Simulation summary

* CuAgCdGeSe2Te2 (space group P1), +2% uniaxial strain along [010], other dimensions held: r2SCAN meta-GGA (remark: doubtful: the gap is so narrow that the bands may be crossed or inverted) computed min. direct gap 0.054 eV
* monoclinic ZrS2O8 (space group C2/m), on the lattice of PtS2O8: DD-PBE0 computed min. direct gap 6.997 eV, median optical transition energy 14.76 eV
* wurtzite boron monophosphide, +6.75% shear strain between [1-100] and [11-20]: mBEEF computed min. direct gap 2.115 eV; vs experimental value: BP (F-43m): smallest direct gap 4.25 eV (film, photo- and electroreflectance)
* AgAlO2 (space group P63/mmc), +2.4% shear strain between [11-20] and [1-100]: HSE06 hybrid DFT computed min. direct gap 4.176 eV, strain energy Es 2.314 meV atom⁻¹, shearing stress 2.645 GPa
* Lu2SeO5 (space group Aem2): DD-RSH-CAM computed min. direct gap 6.010 eV
* Ba2MgUO6 (space group Fm-3m), +3% biaxial strain in the (111) plane: HSE06 hybrid DFT computed min. direct gap 3.884 eV
* orthorhombic LaScAl2O6 (space group Imm2), -0.8% biaxial strain in the (001) plane: r2SCAN meta-GGA computed min. direct gap 4.127 eV
* tetragonal NaIn3As2Se2 (space group P-4m2), on the lattice of CuIn3As2Se2: PBE0 computed min. direct gap 2.191 eV
* tetragonal CH4N2Se (space group P-421m), +2% biaxial strain in the (001) plane: HSE06+D3 computed min. direct gap 4.749 eV, directionally averaged hole effective mass (harmonic mean) 2.356 m_e
* rhombohedral Cd2InSbO6 (space group R3): RS-DDH computed min. direct gap 2.585 eV
* monoclinic SnH7N3O3 (space group P21/c): RS-DDH computed min. direct gap 7.370 eV
* tetragonal MgPb4SSe4 (space group I4/m), +0.5% biaxial strain in the (001) plane: GLLB-SC (remark: doubtful: the k-points may have missed a band edge, or a crossing of bands) computed min. direct gap 1.873 eV
* hexagonal Li2Ba2SbBi (space group P-6m2): HSE06 hybrid DFT computed min. direct gap 1.323 eV, directionally averaged hole effective mass (harmonic mean) 0.215 m_e
* trigonal HfZrSnSe6 (space group P312): PBEsol0 computed min. direct gap 1.489 eV
* orthorhombic indium(II) sulfide (space group Pnnm), +3% uniaxial strain along [100]: DD-RSH-CAM computed min. direct gap 2.813 eV; vs experimental value: unstrained InS (Pnnm): smallest direct gap 2.45 eV (single crystal, 290 K, electroreflectance)
* orthorhombic Bi2Se3 (space group Pnma), +1.5% biaxial strain in the (001) plane, other dimensions held: M06-HF (remark: doubtful: the step to a band edge, which was taken from another method's bands, may not hold here) computed min. direct gap 5.985 eV; vs experimental value: unstrained Bi2Se3 (tetradymite, R-3m): band gap 0.27 eV (298 K)